1. Pd$_{7}$Zn$_{6}$PbF$_{42}$ (space group R$\bar{3}$, rhombohedral): r2SCAN0 enthalpy of formation -1.94 eV per atom
2. Ta$_{9}$S (space group P4/nmm, tetragonal): r2SCAN incompressibility 105 GPa
3. barium tin oxide (BaSnO$_{3}$) (space group R$\bar{3}$, rhombohedral): HSE06 calculated bandgap energy 4.41 eV; vs measured: BaSnO3 (cubic perovskite, Pm-3m): band gap = 3.17 eV (single crystal, 5 K, optical absorption)
4. AlCuP$_{2}$Se$_{6}$ (space group R3, rhombohedral): HSE06 calculated direct gap E$_{g}$^dir 2.31 eV, calculated band gap in the presence of spin-orbit coupling 2.19 eV
5. MgHgGeSiAsP3 (space group P1): r2SCAN+rVV10 density ρ 4.66 g cm⁻³
6. CuNa$_{3}$Te$_{2}$ (space group Ibam, orthorhombic): r2SCAN total magnetic moment per atom 0.00 Bohr magnetons per atom
7. TaTi$_{5}$AlMnO$_{16}$ (space group P2, monoclinic): r2SCAN+U (remark: the magnetic order is undecided) maximum local magnetic moment 2.60 Bohr magnetons, saturation magnetic polarisation J$_{s}$ 0.14 T, magnetic energy difference ΔE = E$_{other}$ − E$_{FM}$ (lowest-energy other order) -1 meV per magnetic atom
8. Cu$_{2}$Ge$_{3}$O$_{8}$ (space group C2/m, monoclinic): r2SCAN+U+rVV10 shear modulus μ 80 GPa, Young's modulus of elasticity 207 GPa